Computed values

GaAlSeS (P3m1, trigonal), -3% (0001) biaxial strain, out-of-plane dimension fixed by r2SCAN+rVV10 -> theoretical band gap 1.57 eV
lithium tantalum ruthenium germanide LiTaRuGe (F-43m, cubic) by PET-OMat-S (machine-learned potential) -> lowest optical phonon at the zone centre (negative if imaginary) 170.5 cm⁻¹
Cu3BiTe4 (I4/mmm) by r²SCAN -> density of states within about 0.2 eV of the Fermi level 0.570 states/eV per atom
gold calcium antimonide AuCaSb (F-43m, cubic) by vdW-DF-cx -> volume 25.9 Å³/atom; vs observed: AuCaSb (P63/mmc): volume 23.85 Å³/atom (diffraction)
In₄N₂PAs (R3m, rhombohedral) by r²SCAN -> density 5.883 g/cm³, mean distance to the nearest neighbour 2.285 Å, lattice constant a 3.862 Å, lattice constant c 38.89 Å, mean distance from the In site to its first shell of neighbours 2.270 Å
intermetallic Sc₂AlHg (Fm-3m, cubic) by r²SCAN -> volume 20.6 Å³/atom
Mg₂Hg₂Se₃Te (R3m, rhombohedral), (11-20)-plane biaxial strain: -1% by r2SCANh -> volume 29.0 Å³/atom
intermetallic MoCuAl₄ (I4/mmm, tetragonal), at the lattice parameters of TiCuAl₄ by SCAN -> density of states within about 0.2 eV of the Fermi level 0.153 states/eV per atom
MgGeN₂ (I-42d, tetragonal) by AK13 -> mean electron effective mass 0.32 m_e
BaMnWO6 (P312) by PBEsol -> lowest optical phonon at the zone centre (negative if imaginary) 65.22 cm⁻¹
In₂PSb (R3m, rhombohedral) by PET-MAD-S 1.6 (machine-learned potential) -> shear modulus (Hill average) 23.84 GPa, Young's modulus (Hill average) 62.02 GPa, elastic constant C11 86.40 GPa, elastic constant C12 34.92 GPa, elastic constant C13 31.25 GPa, elastic constant C33 98.80 GPa
TaSbO5 (P4/n) by r²SCAN -> volume 13.4 Å³/atom
K3NaN4I2 (Cm) by BEEF-vdW -> theoretical band gap 0.00 eV
silver aluminum sulfide AgAlS₂ (P3m1, trigonal), (10-10)-plane biaxial strain: +0.5% by r2SCAN+D3(BJ) -> energy relative to the unstrained cell 0.512 meV/atom, mean in-plane stress, positive in tension 0.910 GPa
cotunnite (PbCl2) (Pnma), at 8 GPa by r²SCAN (remark: without LO-TO splitting) -> highest zone-center phonon frequency 258 cm-1
ScInS2 (P63/mmc) by N12 -> elastic constant C13 27.03 GPa, elastic constant C33 114.8 GPa, elastic constant C44 24.15 GPa, Poisson's ratio (Hill average) 0.252, longitudinal speed of sound in a polycrystal 4.606 km/s, transverse speed of sound in a polycrystal 2.653 km/s
barium silver silicide BaAg₂Si₂ (I4/mmm, tetragonal) by PBEsol -> formation energy -0.32 eV/atom
Sn₃Se₄TeS (Cm, monoclinic) by HSE06 -> theoretical smallest direct gap 1.383 eV
beryllium oxide BeO (Pm-3n, cubic) by r²SCAN -> lattice constant a 4.649 Å, density 2.480 g/cm³, mean distance to the nearest neighbour 1.644 Å, shortest distance from O to its first shell of neighbours 1.644 Å, longest distance from O to its first shell of neighbours 1.644 Å; vs observed: BeO (P63mc): density 3.03 g/cm³ (293 K)
Ba2SrS3 (P-3m1) by PBEsol -> hole mass (harmonic mean over directions) 0.538 m_e
Sn3Se4Te2 (C2/m) by LDA (remark: doubtful: it includes the strain energy of another functional's geometry) -> formation energy -0.19 eV/atom
intermetallic Zn₄Cu₂Ga (I4/mmm, tetragonal) by LDA (remark: doubtful: it includes the strain energy of another functional's geometry) -> formation energy 0.06 eV/atom
Hf₃TaCN₃ (Pm-3m, cubic) by PET-OMAD-S (machine-learned potential) -> volume 11.3 Å³/atom
CaF2-type CoSi₂ by r²SCAN -> density of states within about 0.2 eV of the Fermi level 0.325 states/eV per atom, mean Fermi velocity 7.823 10⁵ m/s
KAcPH (P4/nmm, tetragonal) by SevenNet-0 (machine-learned potential) (remark: without LO-TO splitting) -> highest zone-center phonon frequency 923 cm-1
InAlO3 (R-3) by PBEsol -> formation energy -2.36 eV/atom
titanium selenide TiSe₂ (Fd-3m, cubic) by LDA -> formation energy -1.13 eV/atom
ilmenite-type CaPbO₃ by LDA (remark: doubtful) -> hole mass (harmonic mean over directions) 2.226 m_e
palladium indium antimonide Pd₉InSb₂ (P-3m1, trigonal) by PBEsol (remark: without LO-TO splitting) -> highest zone-center phonon frequency 204 cm-1
magnesium lead sulfide MgPb₄S₅ (R3m, rhombohedral) by mBEEF -> formation energy -0.64 eV/atom
MgSiO₃ (R32, rhombohedral) by LDA -> elastic Debye temperature 956.6 K; vs observed: MgSiO3 (enstatite, Pbca): Debye temperature 719 K
intermetallic ScTi₅Ru₂Al₄ (I4mm, tetragonal) by PBEsol -> density of states within about 0.4 eV of the Fermi level 0.906 states/eV per atom, shear modulus (Hill average) 45.17 GPa, Young's modulus (Hill average) 121.8 GPa, highest zone-centre vibration of the computed cell 347.0 cm⁻¹, energy of mixing from Sc3RuAl2 and Ti3RuAl2 in the P4/mmm structure 17.55 meV/atom, Poisson's ratio (Hill average) 0.349